First-principles data

optB88-vdW run on LaCrS3 (0 0 1) surface in #62, 19.4 Å film finished: net magnetic moment μ = 0.60 μB/atom
HSE06+D3(BJ) run on ZrMo3S5Te3 in #156, arsenic-on-sulfur substitution (site 4 of 5), 1 in 20 (remark: doubtful) finished: energy of substitution = 2.51 eV
HSE06 run on BaMgGe (1 1 0) surface in #198, 5.1 Å film finished: calculated electronic band gap = 0.76 eV
r2SCAN run on Pb2CdSnSe4 in P2/m, Cu substituting for Cd, 1 in 4 finished: lattice parameter a = 7.348 Å, b lattice parameter = 4.257 Å, c-axis lattice parameter = 7.364 Å, relative change in volume per atom = -0.412 %
AM05 run on LaFe2PN (1 0 0) surface in #63, 3.7 Å film finished: calculated electronic band gap = 0.00 eV
PBEsol run on BaMn2Ge2 in #139, potassium-on-barium substitution, 1 in 5 finished: energy of substitution = 1.47 eV
r2SCAN run on La2Pt4Al3Sn in #115, neutral vacancy on the platinum sublattice (site 1 of 3), 30-atom cell finished: D(E) averaged from about 0.4 eV below to about 0.4 eV above E_F = 0.507 states/eV per atom
LDA run on CaLa2O2 in #139 finished: mean atomic volume = 29.1 Å³ per atom
HSE06 run on LaTlI, radium-on-lanthanum substitution in a sheet, 1 in 8 (remark: doubtful: a reported test of magnetic order or of stability may not show what is said of it) finished: energy of substitution = 0.40 eV
r2SCAN run on HfW2RuO8 in #35 finished: D(E) averaged from about 0.4 eV below to about 0.4 eV above E_F = 0.325 states/eV per atom
r2SCAN run on Y2OS2 in #14 finished: mean atomic volume = 19.3 Å³ per atom [experiment: volume = 19.20 Å³/atom (293 K, diffraction)]
HSE06 run on HfTi3Ga2 in Pmc21, neutral Ga vacancy (next to 1 Hf and 8 Ti), 24-atom cell finished: D(E) averaged from about 0.4 eV below to about 0.4 eV above E_F = 0.723 states/eV per atom
PBEsol run on Ga5PAs3Sb in Cm, (010) surface, 8.1 Å film finished: ionisation energy = 4.93 eV
HSE06 run on Ta2Ni3 (1 0 0) surface in #129, 4.7 Å film finished: electron work function = 4.22 eV
v2-sregTM run on Sr2AgGa in P4/mmm, (110) surface, 8.1 Å film (remark: doubtful) finished: D(E) averaged from about 0.2 eV below to about 0.2 eV above E_F = 0.964 states/eV per atom
r2SCAN run on Ba2GaBi5 in #107, neutral vacancy on the barium sublattice, 32-atom cell finished: D(E) averaged from about 0.4 eV below to about 0.4 eV above E_F = 0.490 states/eV per atom